Ba₂TeI₂ [R3̄m]
functional: r2SCAN+rVV10
frequency of the lowest-lying optical mode: 41 1/cm
highest vibrational frequency: 135 1/cm

NaScTe₂ [R3̄m]
functional: r2SCAN+rVV10
static ε_r: 16.2

Pb₂GeS₄ [P2₁/c]
functional: r2SCAN+rVV10
ρ_calc: 5.72 g cm⁻³
signed distance to the hull of all other phases (positive above): -6 meV atom⁻¹
E_coh: 3.81 eV/atom

RbLiSn2Te3 [R3m]
functional: r2SCAN+rVV10
net magnetic moment μ: 0.00 μB per atom

ScAlCO [P3m1]
functional: DFT (r2SCAN)
electronic dielectric permittivity ε_el (r2SCAN meta-GGA): 7.02

SrGa₂Sn₂ [I4/mmm]
functional: DFT (r2SCAN)
enthalpy of formation: -0.31 eV/atom

In₂ZrCl₆ [Fm3̄m]
functional: hybrid DFT (HSE06)
computed minimum direct band gap: 3.91 eV

InSeBr [Pmmn]
functional: hybrid DFT (HSE06)
computed bandgap energy: 1.79 eV

ZrPtSn [F-43m]
functional: r2SCAN+rVV10
atomic volume: 21.4 Å³ per atom

elpasolite Cs₂AgInCl₆
functional: r2SCAN+rVV10
frequency of the highest optical mode at q = 0 neglecting LO–TO splitting: 293 1/cm
Raman shift of the strongest line from 120 to 400 cm⁻¹: 293 1/cm
Raman efficiency of the most intense line between 120 and 400 cm⁻¹: 1653.2 10⁻⁹ per cm and steradian
total Raman scattering efficiency in the 120–400 cm⁻¹ range (excluding LO modes): 1692.2 10⁻⁹ per cm and steradian
peak area of the strongest Raman mode in the 120–400 cm⁻¹ region normalized to the area of the entire spectrum: 98 %
measured: highest zone-centre phonon 298 cm⁻¹ (powder, Raman spectroscopy)

ZnIBr [Pmmn]
functional: r2SCAN+D4
electron DOS mass: 0.29 mₑ
minimum CB to CB+1 separation ΔE_min around the CBM: 0.95 eV
m*_e along the lightest axis: 0.26 mₑ
m*_e along the heaviest axis: 0.33 mₑ
vertical energy gap from the conduction band edge to the next band up: 1.12 eV
valence-band DOS effective mass: 4.23 mₑ

SrPdCd₂ [Cmcm]
functional: DFT (r2SCAN)
average C_abs/V of a small sphere in water (λ = 700–1350 nm): 4.4 μm² per μm³
average C_abs/V of a small sphere in water (λ = 400–700 nm): 28.3 μm² per μm³

Ba₂NI [P3̄m1]
functional: r2SCAN+rVV10
bulk modulus: 40 GPa

Rb₄PbBr₆ [R3̄c]
functional: r2SCAN+rVV10
enthalpy of formation: -1.75 eV/atom

Ti₂Mn₃NiC [P4/mmm]
functional: DFT (r2SCAN)
atomic volume: 12.3 Å³ per atom

ZrV₂O₇ [R3̄]
functional: DFT (r2SCAN)
enthalpy of formation: -2.89 eV/atom